DFT results

PBE+D3(BJ) gives wurtzite GaN (P63mc) a mean electronic relative permittivity of 5.758 and a long-wavelength refractive index (mean over directions) of 2.400. Experiment gives it an electronic permittivity of 5.35 (hexagonal, 298 K) and a refractive index of 2.4 (hexagonal). DFT (PBE) predicts that ordered In$_{0.5}$Al$_{0.5}$N (P3m1) (biaxially strained by +1.5% in the (0001) plane) (remark: doubtful) has a mean electronic relative permittivity of 6.431 and a long-wavelength refractive index (mean over directions) of 2.536. DFT (PBE) predicts that Al$_{3}$P$_{2}$Sb (P3m1) (same cell size and shape as Ga$_{3}$P$_{2}$Sb) (remark: doubtful) has a mean electronic relative permittivity of 9.613 and a long-wavelength refractive index (mean over directions) of 3.100. DFT (PBEsol) predicts that yttrium scandium indium nitride (YSc$_{4}$InN$_{6}$) (Cm) (remark: doubtful) has a mean electronic relative permittivity of 10.39 and a long-wavelength refractive index (mean over directions) of 3.224. PBE+D3(BJ) gives ordered InSe$_{0.5}$S$_{0.5}$ (Pm) (-1% strain applied along the [100] axis) (remark: doubtful) a mean electronic relative permittivity of 7.758 and a long-wavelength refractive index (mean over directions) of 2.785. DFT (PBEsol) gives orthorhombic BTO a mean electronic relative permittivity of 6.244 and a long-wavelength refractive index (mean over directions) of 2.499. In experiments on it, the refractive index is 2.395 (orthorhombic, at 589 nm, least principal value). In experiments on BaTiO3 (tetragonal perovskite, P4mm), the electronic permittivity is 5.3 (single crystal, ellipsometry). r2SCAN meta-GGA gives lithium tantalum sulfide (LiTaS$_{3}$) (R3c) (remark: doubtful) a mean electronic relative permittivity of 11.71 and a long-wavelength refractive index (mean over directions) of 3.422. DFT (PBEsol) predicts that barium scandium tantalum oxide (Ba$_{2}$ScTaO$_{6}$) (P4/mmm) (+0.5% strain applied along the [100] axis) (remark: doubtful) has a mean electronic relative permittivity of 5.165 and a long-wavelength refractive index (mean over directions) of 2.273.